Formula & Space group & Case & Method & Remark & Result & measured \\
\hline
Cd3Zn3SSe5 & Cm, no. 8 & - & TM & - & calculated direct gap Eg,dir 1.111 eV & - \\
monoclinic Cu2SiS3 & - & at 10 gigapascals & r2SCAN0 & - & calculated direct gap Eg,dir 3.641 eV & Cu2SiS3 (Cc) at ambient pressure: band gap = 2.56 eV (powder) \\
C5As4 & R3c, no. 161 & - & AK13 & - & calculated direct gap Eg,dir 2.271 eV & - \\
K2PdBr3Cl & Amm2, no. 38 & - & HSE06 & - & calculated direct gap Eg,dir 2.708 eV; 50th-percentile optical transition energy 9.514 eV & - \\
ordered W0.25Mo0.75S1.5Se0.5 & Imm2, no. 44 & - & r2SCAN+rVV10 & - & calculated direct gap Eg,dir 1.177 eV & - \\
Mg2Si & Fm-3m & +1.6% uniaxial strain along [111] & optB88-vdW & - & calculated direct gap Eg,dir 1.817 eV & unstrained Mg2Si (Fm-3m): smallest direct gap = 2.17 eV \\
Sr2AgBi & Fm-3m, no. 225 & - & N12 & doubtful: the gap is so narrow that the bands may be crossed or inverted & calculated direct gap Eg,dir 0.399 eV & - \\
Y3LuC3 & Cc & - & RS-DDH+SOC & - & calculated direct gap Eg,dir 0.885 eV & - \\
ordered LiSn0.5Ge0.5Te2 & Cm, no. 8 & - & HSE06 & - & calculated direct gap Eg,dir 1.225 eV; direction-averaged hole mass mh (harmonic mean) 0.424 m_e & - \\
Ca2Sc2O5 & C2/m, no. 12 & - & HSE06 & - & calculated direct gap Eg,dir 5.251 eV & - \\
C4H6N4O3Se2 & P-1, no. 2 & cell parameters taken from C4H6N4O3S2 & r2SCAN+D4 & - & calculated direct gap Eg,dir 3.317 eV & - \\
Ag2GeTe3 & Cmc21 & -1.5% biaxial strain in the (100) plane & r2SCAN & - & calculated direct gap Eg,dir 0.299 eV & - \\